formula; symmetry; case; lab value; theory; result
beta-Sn; I41/amd, No. 141; at 8 gigapascals; -; PW91; "density of electronic states g(E) within roughly 0.2 eV on either side of the Fermi level 0.433 states/eV per atom; mean carrier speed at the Fermi energy 13.58 10⁵ m/s; polarization-averaged intraband plasma energy 9.532 eV; basal-plane Drude plasma energy ħω_p 9.780 eV; c-axis Drude plasma frequency 9.017 eV; ⟨ρλ⟩ (orientational average) 8.009 10⁻¹⁶ Ω m²"
ZnSiN2; P3m1, No. 156; (0001) biaxial strain, ε∥ = +2%, ε⊥ = 0; -; HSE06@PBE; computed VBM–CBM gap 2.0 eV
wurtzite ZnO; P63mc; +2% biaxial strain in the (0001) plane, other dimensions held; unstrained ZnO (wurtzite, P63mc): hole mass = 0.59 m_e (single value); GGA-PBEsol; "directional harmonic mean hole mass ⟨1/mh*⟩⁻¹ 0.385 mₑ; strain energy 7.460 meV/atom; mean biaxial stress (tension positive) 6.114 GPa"
δ-Al3Ni2; -; at 4 gigapascals; -; LDA; atomic volume 13 Å³/atom
KO3Br; R3m; -; volume = 16.95 Å³/atom (diffraction); PBE+D3; atomic volume 18 Å³/atom
delafossite InCuO2; -; -; volume = 13.60 Å³/atom (diffraction); PET-OMat-S (machine-learned potential); atomic volume 14 Å³/atom
Ca3MgO4; Pm-3m, No. 221; -; -; PBE+D3; computed VBM–CBM gap 3.2 eV
GaAl2PSb2; P3m1; -; -; GGA-PBEsol; "volumetric mass density 4.250 g/cc; average nearest-neighbor distance 2.510 angstrom; lattice constant a 4.184 angstrom; c lattice constant 10.26 angstrom; average distance from the Sb site to its 4 nearest neighbors 2.615 angstrom"